DFT results

Compound & Symmetry & System & Method & Remark & Result & experiment \\
\hline
In2Al2AsSb3 & P-4m2 & neutral Sb-on-In antisite, 32-atom cell & HSE06 & - & computed gap between filled and empty levels 0.000 eV & - \\
D022 Pd3In & - & point defect Au_In, substitution level 1/8 & r²SCAN & - & density of states within about 0.4 eV of the Fermi level 0.649 states/eV per atom & - \\
MgZrCu4 & F-43m & neutral Mg-on-Zr antisite, 24-atom cell & HSE06 & - & density of states within about 0.4 eV of the Fermi level 0.366 states/eV per atom & - \\
AuInO2 & R-3m & - & r²SCAN & - & density of states within about 0.4 eV of the Fermi level 0.110 states/eV per atom & - \\
ordered Hf0.25Zr0.75S2 & R-3m & nanosheet, 3 ML & rev-vdW-DF2 & - & cleavage energy 0.3 J/m² & - \\
InSbSe2 & R-3m & point defect Br_Se, substitution level 1/14 & HSE06 & doubtful: it includes the strain energy of another functional's geometry & substitution energy 0.1 eV & - \\
YAu4Sn & P4/mmm & (110) surface plane, 10.3 Å slab & PBEsol & - & surface energy 0.7 J/m² & - \\
RhCuSe4 & P2/m & - & r²SCAN & - & density of states within about 0.4 eV of the Fermi level 0.227 states/eV per atom & - \\
GaAl6P4As3 & R3m & neutral point defect V_As (site 1 of 3), supercell of 42 atoms & r²SCAN & doubtful & computed widest gap near the Fermi level 0.738 eV & - \\
K3OBr & P4/mbm & (100) surface plane, 18.2 Å slab & r²SCAN & - & ionization potential 1.5 eV & - \\
RaS2 & C2/c & point defect O_S, substitution level 1/16 & GAM & - & computed widest gap near the Fermi level 1.884 eV; computed gap between filled and empty levels 1.884 eV & - \\
W3RuIr2 & P4/mmm & (101) surface plane, 5.4 Å slab & TM & - & density of states within about 0.2 eV of the Fermi level 0.829 states/eV per atom & - \\
Sc3Co2Ga & P4/mmm & point defect Mn_Co, substitution level 1/8 & PBEsol & - & lattice constant a 3.134 Å; lattice constant c 9.658 Å; mean distance from the doped site to its 8 nearest neighbours 2.677 Å; change in volume per atom 0.100 % & - \\
SrGe2O5 & P-1 & - & LDA & - & volume 12 Å³ per atom & - \\
KMg4Sb3 & P4/mmm & neutral point defect V_Sb (8-fold site), supercell of 32 atoms & PBEsol & doubtful: the moment doesn't fit the electron count, so bands are partly filled on this k-mesh & computed widest gap near the Fermi level 0.351 eV; computed gap between filled and empty levels 0.000 eV & - \\
CoPtCu2 & P4mm & - & r²SCAN & - & elastic constant C12 109.2 GPa; elastic constant C13 157.0 GPa; elastic constant C33 204.6 GPa; elastic constant C44 107.7 GPa; largest spin moment on one atom 2.043 μB; Poisson's ratio (Hill average) 0.330 & - \\
Ti6Al2N & Fm-3m & neutral point defect V_Al, supercell of 36 atoms & PBEsol & - & density of states within about 0.4 eV of the Fermi level 1.095 states/eV per atom & - \\
Mg5STe4 & Imm2 & - & DD-PBE0 & - & computed band gap 3.1 eV & - \\
AgCd2GaSe4 & I-42m & (100) surface, 6.0 Å film & HSE06 & - & computed band gap 2.1 eV & bulk AgCd2GaSe4 (Pmn21): band gap = 1.7 eV (293 K, optical absorption edge) \\
nickel trifluoride & R-3 & (11-20) surface plane, 4.8 Å slab & r²SCAN & - & net moment 0.2 μB per atom & - \\
Fe3Si4 & C2/m & (010) surface plane, 7.2 Å slab & r²SCAN & - & density of states within about 0.2 eV of the Fermi level 0.578 states/eV per atom; spin polarisation near the Fermi level -26.00 %; largest spin moment on one atom 2.529 μB & - \\
MoRu6Al5 & Immm & (001) surface plane, 19.0 Å slab & HISS & - & work function 4.8 eV & - \\
KScO2 & P63/mmc & (11-20) surface plane, 6.4 Å slab & HSE06 & - & computed smallest direct gap 3.678 eV & - \\
TiTaV2O6 & R3 & neutral point defect Li_i, supercell of 40 atoms & PBEsol & - & density of states within about 0.4 eV of the Fermi level 0.446 states/eV per atom; spin polarisation near the Fermi level 27.02 %; net spin moment of the cell 14.88 μB; largest spin moment on one atom 1.402 μB & - \\
Fe10CoNi & P-1 & - & r²SCAN & - & Poisson's ratio (Hill average) 0.286; longitudinal speed of sound in a polycrystal 6.290 km/s; transverse speed of sound in a polycrystal 3.445 km/s; elastic Debye temperature 505.5 K & - \\
nickel disilicide & Fm-3m & point defect Pt_Si, substitution level 1/32 & PBEsol & - & substitution energy -1.2 eV & - \\
WMoCrC3 & Amm2 & - & r²SCAN & - & density of states within about 0.4 eV of the Fermi level 0.241 states/eV per atom; shear modulus (Hill average) 259.1 GPa; Young's modulus (Hill average) 628.9 GPa; Poisson's ratio (Hill average) 0.214; longitudinal speed of sound in a polycrystal 8.239 km/s; transverse speed of sound in a polycrystal 4.971 km/s & - \\
V3Co7 & C2/m & (100) surface, 12.4 Å film & MACE-MPA-0 (machine-learned potential) & - & surface energy 2.7 J/m² & - \\
Pd2Zn5 & P4/mbm & (100) surface plane, 4.4 Å slab & HSE06 & doubtful & work function 4.0 eV & - \\
Sn2SSe2Te & C2/m & neutral point defect V_Se, supercell of 24 atoms & r²SCAN & - & mean outward shift of the defect site's first shell of neighbours 0.129 Å; largest shift of a host atom 0.509 Å & - \\
Pd4NiCu3 & P4/mmm & point defect Li_Cu (site 2 of 3), substitution level 1/12 & r²SCAN & - & substitution energy -0.7 eV & - \\
Ba4SnP & P4/mmm & (101) surface plane, 13.7 Å slab & r²SCAN+SOC & - & density of states within about 0.2 eV of the Fermi level 0.578 states/eV per atom & - \\